Computed values

When cadmium zinc sulfide (CdZnS2) (space group R3m) (under uniaxial strain of -0.8% in the [0001] direction) is calculated with PET-OMat-S (machine-learned potential), the volume per atom is 23.0 Å³ per atom.
When D023 ZrAl3 (space group I4/mmm) (+1% biaxial strain in the (001) plane) is calculated with SevenNet-l3i5 (machine-learned potential), the volume per atom is 17.7 Å³ per atom. In experiments on unstrained ZrAl3 (I4/mmm), the volume is 17.28 Å³/atom (diffraction).
We ran rev-vdW-DF2 on tungsten molybdenum sulfide (WMo3S8) (space group Pmm2) (+3% equibiaxial strain in (010)) and found that its volume per atom is 18.8 Å³ per atom.
We ran CHGNet 0.3.0 (machine-learned potential) on GeSiO4 (space group C2) (under uniaxial strain of +1.5% in the [001] direction) and found that its volume per atom is 16.9 Å³ per atom.
We ran PBEsol on tetragonal platinum(II) sulfide (-2% equibiaxial strain in (001)) and found that its volume per atom is 17.9 Å³ per atom. Measurements on unstrained PtS (P42/mmc) find a volume of 18.36 Å³/atom (diffraction).
We ran PBEsol on LiSr4Mg intermetallic (space group I422) (+3% equibiaxial strain in (100)) and found that its volume per atom is 43.6 Å³ per atom.
We ran PBEsol on yttrium scandium nitride (YSc2N3) (space group P-3m1) (-2% equibiaxial strain in (10-10)) and found that its volume per atom is 11.8 Å³ per atom.
When TiTaNbC3 (space group P3m1) is calculated with MACE-MPA-0 (machine-learned potential), the volume per atom is 10.9 Å³ per atom.
When Ti2MoNi intermetallic (space group P4/mmm) is calculated with EAM (force field), the volume per atom is 15.5 Å³ per atom.
When bismuth tellurochloride (space group P6_3mc) is calculated with PET-MAD-S 1.6+D3(BJ) (machine-learned potential), the volume per atom is 32.8 Å³ per atom.
When 2H-SiC (space group P63mc) (+0.8% biaxial strain in the (10-10) plane) is calculated with PBEsol, the volume per atom is 10.5 Å³ per atom. As measured, unstrained SiC (P63mc) has a volume of 10.34 Å³/atom (diffraction).
When InAl3P2As2 (space group R3m) is calculated with PET-MAD-S 1.6 (machine-learned potential), the volume per atom is 23.0 Å³ per atom.
We ran PBE on Li2NbTaSe6 (space group R-3) and found that its volume per atom is 22.2 Å³ per atom.
We ran PBEsol on aluminum niobium oxide (AlNbO2) (space group R-3m) and found that its volume per atom is 10.5 Å³ per atom.
When Hf2Ti3NbN6 (space group Cm) is calculated with SevenNet-0 (machine-learned potential), the volume per atom is 10.6 Å³ per atom.
We ran MACE-MPA-0 (machine-learned potential) on RuCo4Cu intermetallic (space group C2/m) and found that its volume per atom is 11.7 Å³ per atom.
We ran LDA on Cd2SSe (space group P3m1) and found that its volume per atom is 26.0 Å³ per atom.
When L10 iron palladium is calculated with MACE-MPA-0 (machine-learned potential), the volume per atom is 14.0 Å³ per atom.
We ran PET-OMat-S (machine-learned potential) on cubic K2SiF6 (space group Fm-3m) (+2% biaxial strain in the (001) plane) and found that its volume per atom is 16.0 Å³ per atom. As measured, unstrained K2SiF6 (Fm-3m) has a volume of 14.99 Å³/atom (diffraction).
We ran PBE on titanium tantalum molybdenum silicide (Ti2TaMoSi4) (space group Pmm2) (-1.5% equibiaxial strain in (001)) and found that its volume per atom is 15.0 Å³ per atom.
When Ga4P2AsSb (space group R3m) is calculated with PBE, the volume per atom is 23.8 Å³ per atom.
When Al3PAsSb (space group Cm) (+4.5% equibiaxial strain in (001)) is calculated with SevenNet-l3i5 (machine-learned potential), the volume per atom is 26.1 Å³ per atom.
We ran PET-OMat-S (machine-learned potential) on 8H-zinc sulfide and found that its volume per atom is 20.2 Å³ per atom. Experimentally, it has a volume of 19.71 Å³/atom (8-layer polytype, diffraction).
We ran PBEsol on KBiHf2O6 (space group Pmm2) (at 5 GPa) and found that its volume per atom is 13.6 Å³ per atom.
When PtS2 (space group P-3m1) is calculated with optB88-vdW (remark: doubtful: it relaxed to a cell whose proportions differ from the given one's by over 8%), the volume per atom is 19.1 Å³ per atom. Experimentally, it has a volume of 18.26 Å³/atom (diffraction).
We ran PET-OMat-S (machine-learned potential) on BaMg2Bi2 intermetallic (space group P-3m1) and found that its volume per atom is 35.2 Å³ per atom. In the lab, it shows a volume of 33.63 Å³/atom (diffraction).
We ran PET-OMat-S (machine-learned potential) on β-quartz silica (-3% equibiaxial strain in (0001)) and found that its volume per atom is 13.6 Å³ per atom. Experiment gives unstrained SiO2 (P6222) a volume of 13.23 Å³/atom (diffraction).
We ran PBEsol on Ru2Ni5Ge2Si2 (space group P3m1) and found that its volume per atom is 12.5 Å³ per atom.
We ran PET-OMAD-S+D3(BJ) (machine-learned potential) on indium monotelluride (space group R3m) and found that its volume per atom is 32.6 Å³ per atom. Experimentally, InTe (Fm-3m) has a volume of 29.22 Å³/atom (diffraction).
When hafnium zirconium nitride (HfZrN2) (space group P4/nmm) (+1% equibiaxial strain in (001)) is calculated with SevenNet-0 (machine-learned potential), the volume per atom is 12.1 Å³ per atom.
When GeSi3 (space group P-4m2) (+1.2% equibiaxial strain in (100)) is calculated with GFN1-xTB (tight binding), the volume per atom is 22.9 Å³ per atom.
When fluorite-type platinum dialuminide (space group Fm-3m) (+2% equibiaxial strain in (001)) is calculated with MEAM (force field), the volume per atom is 17.6 Å³ per atom. Experimentally, unstrained PtAl2 (Fm-3m) has a volume of 17.20 Å³/atom (diffraction).